r2SCAN+U run on LiCrV₆O₈ [C2/m] finished: calculated least direct gap = 1.18 eV
DFT (PBE) run on K₂Be₃S₄ [C222] finished: volume = 19 Å³ per atom
r2SCAN+U run on CoVO₃ [Pnma] finished: largest atomic moment = 2.51 μB, magnetisation = 0.00 T, lead of parallel spins over the best other order = -21 meV per magnetic atom
r2SCAN meta-GGA run on Li₃AlO₃ [P-31m] finished: bulk modulus = 105 GPa
r2SCAN+rVV10 run on ClO₂F [Cm] finished: volume = 17 Å³ per atom
r2SCANh run on ordered MgTe₀.₂₅Se₀.₇₅ [P6₃mc] finished: calculated band gap = 3.7 eV
DFT (PBE) run on W₇Rh₂Sn [P4/mmm] finished: energy of formation = 0.0 eV per atom
DFT (PBE) run on La₃TiAs₅ [P6₃/mcm] finished: volume = 23 Å³ per atom
r2SCAN+rVV10 run on Na₂CuZr₂S₅ [R3m] finished: calculated band gap = 0.0 eV
r2SCAN meta-GGA run on BaZnGe [P6₃/mmc] finished: shear modulus = 33.2 GPa, Young's modulus = 80 GPa
r2SCAN meta-GGA run on LuNi₄Al [Cmmm] finished: density = 8.99 g/cm³, energy above competing phases = -8 meV/atom, cohesive energy = 4.93 eV/atom, states at Fermi level = 0.48 per eV per atom
r2SCAN+U run on Ag2NiF6 [I-4] finished: energy of formation = -1.6 eV per atom
r2SCAN meta-GGA run on CrTiF₅ [C2/c] finished: density = 3.35 g/cm³, energy above competing phases = 35 meV/atom, cohesive energy = 5.03 eV/atom
r2SCAN meta-GGA run on EuMgHF₃ [Cmc2₁] finished: density = 5.01 g/cm³, energy above competing phases = 45 meV/atom, cohesive energy = 4.54 eV/atom
r2SCAN meta-GGA run on BaGdMoO4 [Cmcm] finished: energy of formation = -2.9 eV per atom
r2SCAN+rVV10 run on Li3PaSe4 [P2/c] finished: volume = 22 Å³ per atom
DFT (PBE) run on D03 TaW₃ finished: net moment = 0.0 μB per atom
DFT (PBE) run on AgCrSe₂ [Fd-3m] finished: net moment = 0.8 μB per atom [experimental value: AgCrSe2 (hexagonal delafossite-type, polar R3m): saturation moment per atom 0.7 μB (single crystal, in a saturating field, pulsed-field magnetization)]
r2SCAN meta-GGA run on CaH(NH2) [Pnma] finished: density = 1.73 g/cm³, energy above competing phases = 63 meV/atom, cohesive energy = 3.39 eV/atom
r2SCAN meta-GGA run on CaPtSi [P21/c] finished: density = 7.33 g/cm³, energy above competing phases = 23 meV/atom, cohesive energy = 5.19 eV/atom, states at Fermi level = 0.21 per eV per atom
HSE06 hybrid DFT run on CsNaCd₂Te₃ [P222₁] finished: calculated least direct gap = 1.87 eV
r2SCAN+rVV10 run on Ag₅SbTe₄ [Cmc2₁] finished: energy of formation = -0.1 eV per atom
HSE06 hybrid DFT run on AgAuBr4 [P2/c] finished: calculated least direct gap = 1.29 eV
DFT (PBE) run on MnP [P2₁3] finished: energy of formation = -0.5 eV per atom [experimental value: MnP (Pnma): formation enthalpy -27 kcal/mol (298 K)]